Calculated properties

[r²SCAN] Ir2MoO10W (Cm) (remark: doubtful: it includes the strain energy of another functional's geometry): mixing enthalpy with respect to Amm2 IrMoO5 and Amm2 IrWO5 = -0.882 meV/atom
[GGA-PBE] Ga4Al4N2As5P (Cm): calculated energy gap = 0.41 eV
[SevenNet-0 (machine-learned potential)] (100) orthorhombic GeNi surface, 10.8 Å film: surface energy σ = 1.36 J/m²
[GGA-PBEsol] α-Zr: average volume per atom = 22.5 Å^3/atom [measured: volume 23.28 Å³/atom (diffraction)]
[GGA-PBE] TaW (Pm-3m), neutral Ta-on-W antisite, 32-atom cell, W-rich: ΔE_f = 0.38 eV
[PET-OMAD-S (machine-learned potential)] ordered Ta0.2Nb0.8N (P-6m2): elastic modulus C44 = 183.2 GPa, polycrystalline Poisson's ratio ν (Hill average) = 0.239
[PBE+D3(BJ)] (100) Al2As3In surface (I-4m2), 8.2 Å film: ionization potential = 5.12 eV
[PBEsol+D3(BJ)] Sb2SeTe2 (R3m), freestanding sheet, 1 layer: calculated direct band gap = 0.937 eV [measured: bulk Sb2SeTe2 (alloy, R-3m): band gap 0.42 eV (98 K, FTIR)]
[GGA-PBEsol] CN2NbTi2 (Imm2): calculated energy gap = 0.00 eV
[DFT-LDA] (010) MgS3Zn2 surface (Cc), 17.2 Å film: surface energy σ = 0.69 J/m²
[GGA-PBEsol] Li2NbO6Ta (R3), W substituting for Ta, 1 in 4: calculated maximum gap around the Fermi energy = 2.748 eV, calculated E_LUMO − E_HOMO = 0.000 eV
[GGA-PBEsol] Tl3AsSe3 (R3m): length of lattice vector a = 9.734 angstrom, lattice constant c = 7.071 angstrom, crystal density = 7.942 g/cm³, mean nearest-neighbour distance = 2.712 angstrom, shortest nearest-neighbor distance = 2.416 angstrom [measured: a = 9.87, c = 7.094 Å (single crystal), density 7.83 g/cm³]